formula  space group  case  theory  remark  result  experiment
V2S3 (11-20)  R-3c  t_film = 11.2 Å  DFT-PBEsol  doubtful  net moment 0.0 μB/atom  -
Hf2MoRu  P4/mmm  -  r²SCAN+SOC  doubtful: it includes the strain energy of another functional's geometry  energy of formation -0.4 eV/atom  -
InPS2Se2  P1  bismuth at the sulfur position (site 1 of 2), 1/12 substitution  r²SCAN+D3(BJ)  -  calculated widest gap near the Fermi level 0.878 eV; calculated gap between filled and empty levels 0.878 eV  -
Ag10Zn2AsP  I4/mmm  -  DFT-PBEsol  -  energy of formation 0.1 eV/atom  -
RbK2TiCl6  R-3  -  DFT-HSE06  -  net moment 0.1 μB/atom  -
BaTaRuAs2  I-4m2  gallium at the arsenic position, 1/10 substitution  DFT-r2SCAN  -  lattice constant a 3.968 Å; lattice constant c 14.21 Å; mean distance from the doped site to its 4 nearest neighbours 2.600 Å; change in volume per atom -0.043 %  -
Ag2AlBSe4 (100)  I-4  t_film = 14.4 Å  DFT-PBEsol  -  mean distance to the nearest neighbour 2.237 Å; distance between the film's outermost nuclei 13.88 Å; shortest distance between two atoms 2.020 Å  -
CaTlI3  -  mercury at the thallium position in a sheet, 1/6 substitution  DFT-HSE06  -  substitution energy 1.6 eV  -
HfNb2B4  Immm  -  r²SCAN+SOC  -  energy of formation -0.9 eV/atom  -
LiLaRhSi2  F222  -  MACE-MPA-0 (machine-learned potential)  -  bulk modulus 93 GPa  -
IrCo2Al4  R-3m  -  HSE12s  -  density of states within about 0.2 eV of the Fermi level 0.512 states/eV per atom  -
HfNbSe3Te  Pm  -  r²SCAN+rVV10  -  volume 25 Å³/atom  -
Rb4NiO4  C2/m  neutral Rb vacancy (6-fold site), 36-atom cell, from the pure elements  DFT-PBEsol  -  defect formation energy 2.2 eV  -
LuPtSn  P31m  neutral lutetium vacancy, 27-atom supercell, referenced to the pure elements  PET-OMat-S (machine-learned potential)  -  defect formation energy 3.1 eV  -
Mn6Ge2P  P-62m  (10-10) surface, 10.9 Å film  DFT-PBEsol  -  net moment 1.3 μB/atom  -
CsLiTeBr6  P312  -  DFT-PBEsol  -  elastic constant C44 5.09 GPa; highest zone-centre vibration of the computed cell 265.6 cm⁻¹; Poisson's ratio (Hill average) 0.325; longitudinal speed of sound in a polycrystal 2.186 km/s; transverse speed of sound in a polycrystal 1.114 km/s; elastic Debye temperature 110.6 K  -
BaVRuO6 (11-20)  P312  t_film = 5.1 Å  HSE12  not the ground state  electron affinity 4.0 eV  -
Y2NiSi2  C2/m  -  DFT-PBEsol  -  density of states within about 0.2 eV of the Fermi level 0.806 states/eV per atom  -
Li6P2Te7Se  Pm  -  BLYP  -  hole mass (harmonic mean over directions) 0.908 m_e  -
Li3NpO4  Fmmm  calcium at the lithium position (site 1 of 3), 1/12 substitution  DFT-PBEsol  -  calculated gap between filled and empty levels 0.000 eV  -
cubic perovskite BaNbO3  -  -  DFT-PBEsol  -  volume 13 Å³/atom  volume = 13.18 Å³/atom (diffraction)
MgLaCu2Ga2  P-3m1  -  DFT-PBEsol  -  elastic constant C33 131.6 GPa; elastic constant C44 43.48 GPa; Poisson's ratio (Hill average) 0.265; longitudinal speed of sound in a polycrystal 4.754 km/s; transverse speed of sound in a polycrystal 2.689 km/s; elastic Debye temperature 337.4 K  -
Hf8C5N3  R-3m  neutral carbon vacancy (site 2 of 3), 32-atom host supercell  DFT-PBEsol  -  density of states within about 0.4 eV of the Fermi level 0.226 states/eV per atom  -
Rh2Ga5  C2/c  -  PET-OMAD-S (machine-learned potential)  -  energy of formation -0.5 eV/atom  -
CrP4  -  (001) thin film, approx. thickness 11 Å, As instead of the outermost P  DFT-r2SCAN  doubtful  density of states within about 0.2 eV of the Fermi level 0.198 states/eV per atom; spin polarisation near the Fermi level 26.46 %; largest spin moment on one atom 2.257 μB  -
MgCd5Te6  P-4m2  Cl substituting for Te (site 1 of 3), 1 in 12  DD-r²SCANH  -  calculated widest gap near the Fermi level 1.526 eV; calculated gap between filled and empty levels 0.000 eV  -
GdVO4  I4_1/a  -  DFT-r2SCAN  -  largest spin moment on one atom 6.943 μB  -
NbV3O10  P1  -  DFT-HSE06  doubtful: it includes the strain energy of another functional's geometry  energy of mixing from Nb2O5 and V2O5 in the C2/c structure 0.496 meV/atom  -
Pt10NiPd  Cm  -  DFT-PBEsol  -  energy of formation 0.0 eV/atom  -
ScCoC2 (100)  P4/nmm  t_film = 8.3 Å  DFT-PBEsol  -  surface energy 2.5 J/m2  -
Sc6AlGaO  F-43m  -  DFT-r2SCAN  -  density of states within about 0.4 eV of the Fermi level 0.968 states/eV per atom; shear modulus (Hill average) 48.42 GPa; Young's modulus (Hill average) 122.0 GPa; energy of mixing from Sc6Ga2O and Sc6Al2O in the Fm-3m structure 0.655 meV/atom; Poisson's ratio (Hill average) 0.260; longitudinal speed of sound in a polycrystal 6.314 km/s  -
LaZrNO2  Pnma  P substituting for N, 1 in 8  DFT-HSE06  -  substitution energy 2.1 eV  -